DFT results

[PET-MAD-S 1.6 (machine-learned potential)] Cd2Hg3Zn3S8 (P3m1, #156): volume per atom = 23 Å³ per atom
[SCAN+rVV10] V (P6/mmm, #191): volume per atom = 13 Å³ per atom [experimental value: V (Im-3m): volume = 13.83 Å³/atom (diffraction)]
[GFN1-xTB (tight binding)] Ga2Al2As3Sb (C2, #5): volume per atom = 24 Å³ per atom
[rigid-ion Morse (force field)] rutile SnO2, +1.5% (100) biaxial strain: volume per atom = 12 Å³ per atom [experimental value: unstrained SnO2 (P42/mnm): volume = 11.92 Å³/atom (diffraction)]
[r2SCAN+D3(BJ)] Sn3SeS5 (P3m1, #156): volume per atom = 24 Å³ per atom
[DFT (r2SCAN)] LaSc2Ga3 (P4/mmm, #123), +1.6% (001) biaxial strain: volume per atom = 21 Å³ per atom
[DFT (LDA)] Al2B3N4As (Imm2, #44): volume per atom = 9 Å³ per atom
[SCAN+rVV10] Hf2ZnN (P63/mmc), at 6 GPa: volume per atom = 15 Å³ per atom
[rigid-ion Morse (force field)] Sn3SiO8 (C2/m, #12): volume per atom = 11 Å³ per atom
[MACE-MPA-0 (machine-learned potential)] CuZrP2 (P4/nmm, #129): volume per atom = 15 Å³ per atom
[DFT (PBEsol)] Ta2NbWGe2Si6 (I4mm): volume per atom = 15 Å³ per atom
[rMS-RPBEl] TlCdRhCl6 (P312, #149): volume per atom = 31 Å³ per atom